{"formula": "AlBNSb", "sg": "P3m1, trigonal", "case": "at 5 gigapascals", "xc": "PBEsol+SOC", "density of states within about 0.2 eV of the Fermi level [states/eV per atom]": 0.105}
{"formula": "Ta-V-Ga compound Ta₃V₃Ga₅", "sg": "P6₃/mmc, hexagonal", "xc": "PBE", "lattice constant a [Å]": 8.712, "lattice constant c [Å]": 5.425}
{"formula": "Rh-Ni-Al compound RhNiAl₂", "sg": "P4/mmm, tetragonal", "xc": "LAK", "remark": "doubtful: it includes the strain energy of another functional's geometry", "energy of formation [eV/atom]": -0.82}
{"formula": "sodium lutetium oxide NaLuO₂", "sg": "I4₁/amd, tetragonal", "xc": "PET-OMat-S (machine-learned potential)", "volume [Å³/atom]": 12.9}
{"formula": "Au-Cu-Sn compound Au₅Cu₃Sn₈", "sg": "P2/m, monoclinic", "case": "+2% [001] uniaxial strain", "xc": "vdW-DF2", "density of states within about 0.4 eV of the Fermi level [states/eV per atom]": 0.449}
{"formula": "GaAlPAs", "sg": "R3m, rhombohedral", "xc": "HSE06@PBE", "calculated smallest direct gap [eV]": 2.011}
{"formula": "Mo₂Se₃Te", "sg": "P3m1, trigonal", "case": "(0001) in-plane biaxial strain of -1.5%", "xc": "PET-OMat-S+D3(BJ) (machine-learned potential)", "energy relative to the unstrained cell [meV/atom]": 5.942, "mean in-plane stress, positive in tension [GPa]": -3.118}
{"formula": "lead zinc telluride PbZnTe₂", "sg": "P3m1, trigonal", "xc": "rev-vdW-DF2", "volume [Å³/atom]": 32.0}
{"formula": "LaZnSbO", "sg": "P4/nmm, tetragonal", "xc": "SCAN", "calculated band gap [eV]": 0.00}
{"formula": "Zn2C", "sg": "Pnnm", "xc": "PET-MAD-S 1.6 (machine-learned potential)", "remark": "without LO-TO splitting", "top optical phonon [cm-1]": 598}
{"formula": "willemite-II trisilicon tetranitride", "sg": "I-43d, cubic", "case": "(111) in-plane biaxial strain of -1.5%", "xc": "PBE", "lattice constant a [Å]": 6.438, "density [g/cm³]": 3.493, "mean distance to the nearest neighbour [Å]": 1.738, "shortest distance from Si to its first shell of neighbours [Å]": 1.736, "longest distance from Si to its first shell of neighbours [Å]": 1.750, "strain normal to the (111) plane [%]": 0.669, "experimental value": "unstrained Si3N4 (hexagonal): density 3180 kg/m³"}
{"formula": "mercury zinc nitride Hg₂ZnN₂", "sg": "I4/mmm, tetragonal", "xc": "PET-MAD-S 1.6 (machine-learned potential)", "energy of formation [eV/atom]": 0.84}
{"formula": "PbSi₂C₂Sn", "sg": "P3m1, trigonal", "xc": "PBE", "density of states within about 0.2 eV of the Fermi level [states/eV per atom]": 0.287}
{"formula": "germanium(IV) nitride", "sg": "P31c, trigonal", "xc": "PET-OMat-S+D3(BJ) (machine-learned potential)", "energy of formation [eV/atom]": -0.20, "experimental value": "Ge3N4 (phase not stated): formation enthalpy -15.7 kcal/mol, or -0.0973 eV/atom (298 K)"}
{"formula": "niobium ruthenium nitride NbRuN₂", "sg": "P-6, hexagonal", "case": "at 3 gigapascals", "xc": "PBEsol", "change in volume [%]": -0.953}
{"formula": "Li₂TaSbO₆", "sg": "R3, rhombohedral", "case": "(11-20) in-plane biaxial strain of -1.2%", "xc": "PBEsol", "strain normal to the (11-20) plane [%]": 0.677}
{"formula": "iron gallium telluride FeGa₂Te₄", "sg": "P-42m, tetragonal", "xc": "PET-OMat-S (machine-learned potential)", "volume [Å³/atom]": 31.1}
{"formula": "cubic perovskite strontium hafnium oxide", "xc": "CHGNet 0.3.0 (machine-learned potential)", "volume [Å³/atom]": 14.2}
{"formula": "LaSb₃O₉", "sg": "C222₁, orthorhombic", "xc": "PBEsol", "volume [Å³/atom]": 17.6, "experimental value": "LaSb3O9 (P21/m): volume 13.25 Å³/atom (293 K, diffraction)"}
{"formula": "Fe-Co-Ni compound Fe₂Co₂Ni", "sg": "R3m, rhombohedral", "xc": "PBE", "net moment [μB/atom]": 1.80}
{"formula": "lead cadmium selenide PbCdSe₂", "sg": "R3m, rhombohedral", "xc": "PET-MAD-S 1.6 (machine-learned potential)", "remark": "without LO-TO splitting", "top optical phonon [cm-1]": 175}
{"formula": "Ca2TiVO6", "sg": "P4/mmm", "case": "at 1.5 GPa", "xc": "PBEsol", "lattice constant a [Å]": 3.787, "lattice constant c [Å]": 7.594, "density [g/cm³]": 4.193, "mean distance to the nearest neighbour [Å]": 2.043, "shortest distance from Ti to its first shell of neighbours [Å]": 1.893, "longest distance from Ti to its first shell of neighbours [Å]": 1.927}
{"formula": "alpha-quartz silicon dioxide", "case": "+2% [0001] uniaxial strain", "xc": "MACE-MPA-0 (machine-learned potential)", "energy relative to the unstrained cell [meV/atom]": 1.504, "uniaxial stress, positive in tension [GPa]": 1.806}
{"formula": "Ag-Cu-Al compound Ag₄Cu₃Al", "sg": "Pmm2, orthorhombic", "case": "(100) in-plane biaxial strain of +1%", "xc": "r2SCAN", "density of states within about 0.2 eV of the Fermi level [states/eV per atom]": 0.274, "energy relative to the unstrained cell [meV/atom]": 1.110, "mean in-plane stress, positive in tension [GPa]": 1.438}
{"formula": "wurtzite zinc(II) sulfide", "xc": "PBEsol", "shear modulus (Hill average) [GPa]": 34.01, "Young's modulus (Hill average) [GPa]": 89.19, "elastic constant C11 [GPa]": 126.5, "elastic constant C12 [GPa]": 59.94, "elastic constant C13 [GPa]": 46.41, "experimental value": "shear modulus 33.3 GPa (single crystal), Young's modulus 87.3 GPa (single crystal), C11 131.2 GPa, C12 59 GPa (single crystal, ultrasonic), C13 50.9 GPa"}
{"formula": "Ti2SiGe3", "sg": "C222", "xc": "PBEsol", "volume [Å³/atom]": 15.1}
{"formula": "SnGe₃Si₁₂", "sg": "Cm, monoclinic", "xc": "PET-MAD-S 1.6 (machine-learned potential)", "volume [Å³/atom]": 21.4}
{"formula": "indium gallium nitride InGaN₂", "sg": "Pna2₁, orthorhombic", "xc": "PBE", "energy of formation [eV/atom]": -0.15}
{"formula": "cadmium zinc sulfide Cd₂Zn₃S₅", "sg": "R3m, rhombohedral", "xc": "PBEsol", "volume [Å³/atom]": 21.4}
{"formula": "lanthanum scandium aluminum oxide LaScAl₂O₆", "sg": "Imm2, orthorhombic", "xc": "MACE-MPA-0 (machine-learned potential)", "remark": "without LO-TO splitting", "top optical phonon [cm-1]": 726}
{"formula": "RuWO5", "sg": "I4mm", "case": "at 1.5 GPa", "xc": "PBEsol", "lattice constant a [Å]": 5.202, "lattice constant c [Å]": 8.550, "density [g/cm³]": 5.238, "mean distance to the nearest neighbour [Å]": 1.838, "shortest distance from W to its first shell of neighbours [Å]": 1.784, "longest distance from W to its first shell of neighbours [Å]": 1.859}
{"formula": "SiSn", "sg": "P3m1, trigonal", "xc": "PBE", "density of states within about 0.4 eV of the Fermi level [states/eV per atom]": 0.162}